Simulation summary

[GLLB-SC] MgGaAlO4 (Imma, no. 74), ε_biax = -1.5% in the (001) plane: calculated smallest direct gap = 7.161 eV
[HSE06] Al2O3 (R-3): calculated smallest direct gap = 7.786 eV [experiment: Al2O3 (R-3c): band gap = 8.8 eV]
[LAK] YNi4B (P6/mmm, no. 191): density of states within about 0.4 eV of the Fermi level = 0.568 states/eV per atom
[PW91] Na3Cl2Br (I4/mmm), +3% biaxial strain in the (110) plane (remark: without LO-TO splitting): highest zone-center phonon frequency = 183 cm⁻¹
[PET-OMat-S (machine-learned potential)] PdNiSi4 (R-3m) (remark: doubtful: it relaxed to a cell whose proportions differ from the given one's by over 8%; without LO-TO splitting): highest zone-center phonon frequency = 336 cm⁻¹
[PBE] HfZrO4 (Pc), -0.5% biaxial strain in the (001) plane: calculated band gap = 3.87 eV
[PBE] Mg2ZnO3 (C2/m, no. 12): shortest distance from O to its first shell of neighbours = 2.112 Å, longest distance from O to its first shell of neighbours = 2.170 Å
[PBEsol] LuYOsCu (F-43m): lowest optical phonon at the zone centre (negative if imaginary) = 103.4 cm⁻¹
[PBEsol] ordered Sn0.2Ge0.8Te (I4/mmm, no. 139), at p = 2 GPa: volume = 27.1 Å³ per atom
[RPBE+D3] Ga4Al2As5Sb (Pm, no. 6) (remark: doubtful: it includes the strain energy of another functional's geometry): formation energy = -0.34 eV per atom
[TPSS] TiVO4 (P21/c, no. 14), ε_biax = -1% in the (001) plane: net magnetic moment = 0.17 μB per atom
[PBE] CSi5 (P-3m1, no. 164): density of states within about 0.4 eV of the Fermi level = 0.132 states/eV per atom